crystal, symmetry, functional, remark, result, lab value
magnesium silicon nitride (MgSiN2), "P3m1, no. 156", r²SCAN0, -, "calculated direct gap E_g,dir 3.771 eV", "MgSiN2 (Pna21): smallest direct gap 6.35 eV (film, optical transmittance)"
hexagonal WO3, P6/mmm, PET-OMat-S (machine-learned potential), doubtful, total-energy difference E − E_P1 -47.02 meV per atom, -